YTiPt in P4/nmm
functional: r2SCAN meta-GGA
ρ: 8.527 g/cc
average nearest-neighbor distance: 2.680 Å
unit-cell parameter a: 4.426 Å
c-axis lattice parameter: 6.597 Å
average distance from the Ti site to its 4 nearest neighbors: 2.574 Å

Ge2 Si4 Ti2 V1 in C222, #21
functional: r2SCAN meta-GGA
ρ: 5.301 g/cc
average nearest-neighbor distance: 2.550 Å
unit-cell parameter a: 4.708 Å
unit-cell parameter b: 8.223 Å
c-axis lattice parameter: 6.543 Å
average distance from the V site to its 10 nearest neighbors: 2.664 Å

Al2GaB6 in R-3m
functional: r2SCAN meta-GGA
ρ: 3.963 g/cc
average nearest-neighbor distance: 1.961 Å
unit-cell parameter a: 5.226 Å
c-axis lattice parameter: 10.02 Å
average distance d_avg from Al to the 12 nearest atoms: 2.412 Å
average distance d_avg from Ga to the 12 nearest atoms: 2.415 Å

C1 N3 Nb2 V2 in Pmm2, #25
functional: r2SCAN meta-GGA
ρ: 7.181 g/cc
average nearest-neighbor distance: 2.143 Å
unit-cell parameter a: 2.770 Å
unit-cell parameter b: 2.883 Å
c-axis lattice parameter: 9.894 Å
average distance from the V site to its 6 nearest neighbors: 2.135 Å

Li2 Pd1 Sb1 in F-43m, #216
functional: DFT (PBEsol)
ρ: 6.447 g/cc
average nearest-neighbor distance: 2.726 Å
unit-cell parameter a: 6.294 Å
average distance from the Pd site to its 8 nearest neighbors: 2.726 Å

Re1 S8 Sn2 Ti1 in C2/m, #12
functional: r2SCAN meta-GGA
ρ: 4.538 g/cc
average nearest-neighbor distance: 2.430 Å
unit-cell parameter a: 12.43 Å
unit-cell parameter b: 7.487 Å
c-axis lattice parameter: 6.817 Å
lattice angle β of the conventional cell: 122.9 deg

C2 N2 Ta1 V3 in P3m1, #156
functional: DFT (PBEsol)
ρ: 8.539 g/cc
average nearest-neighbor distance: 2.095 Å
unit-cell parameter a: 2.856 Å
c-axis lattice parameter: 10.62 Å
average distance from the V site to its 6 nearest neighbors: 2.085 Å

MgIrNi2C in P4/mmm
functional: r2SCAN meta-GGA
ρ: 9.759 g/cc
average nearest-neighbor distance: 2.098 Å
unit-cell parameter a: 3.857 Å
c-axis lattice parameter: 3.956 Å
average distance from the Ir site to its 2 nearest neighbors: 1.978 Å

ordered Ba0.5Sr0.5PbO2 in P4/mmm, #123
functional: r2SCAN meta-GGA
ρ: 7.909 g/cc
average nearest-neighbor distance: 2.630 Å
unit-cell parameter a: 5.299 Å
c-axis lattice parameter: 5.259 Å
average distance d_avg from Ba to the 6 nearest atoms: 2.643 Å
average distance d_avg from Pb to the 6 nearest atoms: 2.643 Å

Ag1 As1 N2 in I-42d, #122
functional: r2SCAN meta-GGA
ρ: 6.837 g/cc
average nearest-neighbor distance: 1.942 Å
unit-cell parameter a: 5.073 Å
c-axis lattice parameter: 7.959 Å
average distance d_avg from As to the 4 nearest atoms: 1.799 Å

Ca2Zn3S4Se in I-4m2
functional: r2SCAN meta-GGA
ρ: 3.322 g/cc
average nearest-neighbor distance: 2.475 Å
unit-cell parameter a: 4.032 Å
c-axis lattice parameter: 29.74 Å
average distance from the Ca site to its 4 nearest neighbors: 2.728 Å

C2 In1 Nb4 Zn1 in P-6m2, #187
functional: r2SCAN meta-GGA
ρ: 7.870 g/cc
average nearest-neighbor distance: 2.370 Å
unit-cell parameter a: 3.165 Å
c-axis lattice parameter: 14.00 Å
average distance from the Zn site to its 12 nearest neighbors: 3.008 Å

Ag2 Bi2 F4 S1 Se1 in Amm2, #38
functional: HSE06 hybrid DFT
ρ: 6.413 g/cc
average nearest-neighbor distance: 2.349 Å
unit-cell parameter a: 7.225 Å
unit-cell parameter b: 3.900 Å
c-axis lattice parameter: 15.08 Å
average distance d_avg from S to the 2 nearest atoms: 2.357 Å

Ag1 As2 Li1 Sr2 in P-4m2, #115
functional: HSE06 hybrid DFT
ρ: 5.058 g/cc
average nearest-neighbor distance: 2.931 Å
average distance d_avg from Li to the 4 nearest atoms: 2.784 Å
average distance d_avg from Ag to the 4 nearest atoms: 2.784 Å

ordered RbCuTe0.5Se0.5 in Amm2, #38
functional: r2SCAN meta-GGA
ρ: 3.922 g/cc
average nearest-neighbor distance: 2.727 Å
unit-cell parameter a: 5.104 Å
unit-cell parameter b: 5.373 Å
c-axis lattice parameter: 15.58 Å
average distance from the Te site to its 2 nearest neighbors: 2.446 Å

Cl2 O2 Sr2 Zn1 in C2/m, #12
functional: r2SCAN meta-GGA
ρ: 4.006 g/cc
average nearest-neighbor distance: 2.328 Å
unit-cell parameter a: 11.37 Å
unit-cell parameter b: 3.923 Å
c-axis lattice parameter: 7.486 Å
lattice angle β of the conventional cell: 121.5 deg

F1 La1 O3 Te1 in P-1, #2
functional: r2SCAN meta-GGA
ρ: 4.728 g/cc
average nearest-neighbor distance: 2.027 Å
unit-cell parameter a: 4.633 Å
unit-cell parameter b: 6.933 Å
c-axis lattice parameter: 7.397 Å
average distance d_avg from Te to the 3 nearest atoms: 1.871 Å

Bi1 F6 Sb1 in Amm2, #38
functional: r2SCAN meta-GGA
ρ: 6.636 g/cc
average nearest-neighbor distance: 2.197 Å
unit-cell parameter a: 7.326 Å
unit-cell parameter b: 3.757 Å
average distance d_avg from Bi to the 9 nearest atoms: 2.436 Å
average distance d_avg from Sb to the 9 nearest atoms: 2.423 Å

Cd2Hg2ZnTe5 in Cm
functional: r2SCAN meta-GGA
ρ: 6.514 g/cc
average nearest-neighbor distance: 2.765 Å
unit-cell parameter a: 15.16 Å
unit-cell parameter b: 4.572 Å
c-axis lattice parameter: 11.21 Å
lattice angle β of the conventional cell: 119.3 deg

ordered In0.5Al0.5P0.25Sb0.75 in P3m1, #156
functional: r2SCAN meta-GGA
ρ: 4.734 g/cc
average nearest-neighbor distance: 2.608 Å
unit-cell parameter a: 4.373 Å
c-axis lattice parameter: 14.40 Å
average distance from the Al site to its 4 nearest neighbors: 2.640 Å

In2 S1 Se2 in Cm, #8
functional: r2SCAN+D3(BJ)
ρ: 5.331 g/cc
average nearest-neighbor distance: 2.567 Å
unit-cell parameter a: 19.61 Å
unit-cell parameter b: 4.051 Å
c-axis lattice parameter: 6.582 Å
lattice angle β of the conventional cell: 91.26 deg

Br6 Cs1 Li1 Rb1 Rh1 in P3m1, #156
functional: HSE06 hybrid DFT
ρ: 4.153 g/cc
average nearest-neighbor distance: 2.754 Å
unit-cell parameter a: 7.562 Å
c-axis lattice parameter: 6.520 Å
average distance d_avg from Rb to the 9 nearest atoms: 3.724 Å
average distance d_avg from Cs to the 9 nearest atoms: 3.792 Å

ordered Hg0.25Zn0.75Se0.5Te0.5 in Pm, #6
functional: HSE06 hybrid DFT
ρ: 6.101 g/cc
average nearest-neighbor distance: 2.538 Å
unit-cell parameter a: 7.393 Å
unit-cell parameter b: 4.271 Å
c-axis lattice parameter: 7.414 Å
lattice angle β of the conventional cell: 109.7 deg

Ca1 S2 in Immm, #71
functional: HSE06 hybrid DFT
ρ: 2.452 g/cc
average nearest-neighbor distance: 2.369 Å
unit-cell parameter a: 5.071 Å
unit-cell parameter b: 5.093 Å
c-axis lattice parameter: 5.465 Å
average distance from the Ca site to its 8 nearest neighbors: 2.936 Å

Mg2TiCu in I4/mmm
functional: r2SCAN meta-GGA
ρ: 3.799 g/cc
average nearest-neighbor distance: 2.738 Å
unit-cell parameter a: 4.315 Å
c-axis lattice parameter: 15.03 Å
average distance from the Ti site to its 4 nearest neighbors: 2.612 Å

ordered Ti0.5Zr0.5Se1.5Te0.5 in P3m1, #156
functional: r2SCAN+rVV10
ρ: 5.579 g/cc
average nearest-neighbor distance: 2.660 Å
unit-cell parameter a: 3.709 Å
c-axis lattice parameter: 12.58 Å
average distance from the Ti site to its 6 nearest neighbors: 2.589 Å

ordered Cd0.6Mg0.4S0.2Te0.8 in R3m, #160
functional: r2SCAN meta-GGA
ρ: 4.751 g/cc
average nearest-neighbor distance: 2.711 Å
unit-cell parameter a: 4.517 Å
c-axis lattice parameter: 55.09 Å
average distance from the Mg site to its 4 nearest neighbors: 2.737 Å

As1 Hf2 Nb1 in P4/mmm, #123
functional: r2SCAN meta-GGA
ρ: 11.55 g/cc
average nearest-neighbor distance: 2.906 Å
unit-cell parameter a: 3.515 Å
c-axis lattice parameter: 6.106 Å
average distance from the As site to its 10 nearest neighbors: 2.927 Å

Pd2 Sc2 Zn1 in Immm, #71
functional: r2SCAN meta-GGA
ρ: 6.801 g/cc
average nearest-neighbor distance: 2.631 Å
unit-cell parameter a: 4.245 Å
unit-cell parameter b: 5.533 Å
c-axis lattice parameter: 7.653 Å
average distance from the Pd site to its 10 nearest neighbors: 2.783 Å

Ca1 Ni2 P2 in I4/mmm, #139
functional: DFT (PBEsol)
ρ: 5.264 g/cc
average nearest-neighbor distance: 2.399 Å
unit-cell parameter a: 3.865 Å
c-axis lattice parameter: 9.266 Å
average distance from the Ca site to its 16 nearest neighbors: 2.991 Å
observed: a = 3.916, c = 9.363 Å

Re3 Ta1 in P4/nmm, #129
functional: r2SCAN meta-GGA
ρ: 19.80 g/cc
average nearest-neighbor distance: 2.695 Å
unit-cell parameter a: 3.134 Å
c-axis lattice parameter: 12.63 Å
mean first-shell distance ⟨R⟩ for the Re site: 2.803 Å
observed: Re3 Ta1 (I-43m): density 19.3 g/cm³ (approximate)

Cd3S2Se in R3m
functional: r2SCAN meta-GGA
ρ: 5.015 g/cc
average nearest-neighbor distance: 2.562 Å
unit-cell parameter a: 4.217 Å
c-axis lattice parameter: 61.96 Å
average distance from the Cd site to its 4 nearest neighbors: 2.583 Å